Simulation summary

Formula; Symmetry; System; Method; Remark; V/N [A^3/atom]; measured
GeSc2Te4; #166; -; PET-MAD-S 1.6 (machine-learned potential); -; 32.5; -
AuBiNb2O6; Pmm2; -; MACE-MPA-0 (machine-learned potential); doubtful: it relaxed to a cell whose proportions differ from the given one's by over 8%; 14.8; -
ordered Ba0.5Ca0.5MgO2; #123; -; MACE-MPA-0 (machine-learned potential); -; 14.6; -
Mg3Zn2CdO6; #6; -; PBEsol; -; 12.5; -
PtPd2NiSi4; #6; at 6 GPa; PBE; -; 14.1; -
ordered Ta0.5Nb0.5SF2; #123; -1% strain applied along the [100] axis; CHGNet 0.3.0 (machine-learned potential); -; 20.3; -
Ni2InSb; #4; at 6 GPa; PBEsol; -; 15.2; -
NaNbO3; #38; -2% strain applied along the [010] axis; PBE; -; 12.6; unstrained NaNbO3 (Pbcm): volume 11.89 Å³/atom (diffraction)
MnFe2Co; #65; +4.5% biaxial strain parallel to (100); MEAM (force field); -; 12.0; -
ScAlSi2O7; #5; +1.5% biaxial strain parallel to (100); rigid-ion Morse (force field); -; 10.9; -
La2MnAlO6; P4/mmm; at 5 GPa; PBE; -; 11.2; -
ordered Ta0.5Nb1.5VC3; #12; -0.8% strain applied along the [010] axis; PET-MAD-S 1.6 (machine-learned potential); -; 10.5; -
TiSnS4; #74; -1% strain applied along the [001] axis; PET-MAD-S 1.6 (machine-learned potential); -; 21.7; -
10H-ZnS; #186; -; r²SCAN; -; 19.6; volume 19.76 Å³/atom (10-layer polytype, diffraction)
Fe6Co; #12; -1% strain applied along the [001] axis; PBE; -; 11.4; -
Al3P2As; #44; -; PBEsol; -; 21.2; -
Au4AsF; #215; -; PBE+D3(BJ); -; 24.2; -
NiCu2Li; P4/mmm; -; r²SCAN; -; 11.1; -
MgHgSeTe; R3m; -1.5% uniaxial strain along [1-100]; MACE-MPA-0 (machine-learned potential); -; 32.1; -
MoSeS; #12; -1% biaxial strain parallel to (100); LDA; -; 18.1; -
chalcopyrite CuGaSe2; #122; -1% strain applied along the [001] axis; PBEsol; -; 21.4; unstrained CuGaSe2 (I-42d): volume 21.76 Å³/atom (293 K, diffraction)
Pt2TlS3; #164; -0.75% biaxial strain parallel to (0001); PBE; -; 23.3; -
PdSb; Fm-3m; -; PBE; -; 21.4; PdSb (P63/mmc): volume 20.10 Å³/atom (diffraction)
ordered In0.5Ga0.25Al0.25Sb; #25; -; MACE-MPA-0 (machine-learned potential); -; 32.8; -